Calculated properties

monoclinic LaCuTeSe (P2$_{1}$/c, monoclinic) by r²SCAN+rVV10 => elastic shear modulus 32 GPa, Young modulus 82 GPa
cubic Pb$_{2}$Pa$_{2}$O$_{7}$ (Fd-3m, cubic) by r2SCAN => enthalpy of formation -2.86 eV atom⁻¹
tetragonal LiYF$_{4}$ (I4$_{1}$/a, tetragonal) by rVV10 => cell volume per atom 12.2 Å3/atom; vs expt.: volume 11.93 Å³/atom (diffraction)
monoclinic ScHf$_{2}$Ti$_{6}$N$_{11}$ (C2/m, monoclinic) by r2SCAN => enthalpy of formation -1.84 eV atom⁻¹
orthorhombic TaNbC (Pnma, orthorhombic) by r2SCAN => mass density 11.35 g cm⁻³, atomization energy per atom 7.96 eV atom⁻¹, D(E$_{F}$) 0.191 per eV per atom
monoclinic SrLa$_{2}$TaS$_{6}$Cl (P2$_{1}$, monoclinic), calcium incorporated on the lanthanum sublattice by the study of a defect (r²SCAN, along one configuration coordinate) => room-temperature linewidth of the acceptor emission band 0.43 eV, total Huang-Rhys (HR) factor of the defect centre 26.3
monoclinic Sc$_{5}$GeSe$_{5}$ (C2/m, monoclinic), (010) facet by r2SCAN => r2SCAN E$_{ads}$(NH$_{3}$, molecular) -1.11 eV
tetragonal Sm$_{2}$Zr$_{2}$O$_{5}$S$_{2}$ (I4/mmm, tetragonal), nitrogen incorporated on the oxygen sublattice by the study of a defect (r²SCAN, against HSE06's band edges) => defect formation enthalpy at mid-gap E$_{F}$ under the growth conditions most favourable to the defect 0.83 eV
monoclinic GeAs (C2/m, monoclinic), (100) facet by r2SCAN => ionization energy 5.37 eV
triclinic Mg$_{2}$SnSiP$_{4}$ (P1, triclinic), (1-10) facet by r²SCAN+rVV10 => surface energy per unit area 0.97 J/m^2
MgSc2Ga2O7 (P63mc) by r2SCAN => total magnetic moment per atom 0.00 Bohr magnetons per atom
tetragonal Fe$_{2}$PdPt (P4/mmm, tetragonal), (100) facet by r2SCAN => surface energy per unit area 2.13 J/m^2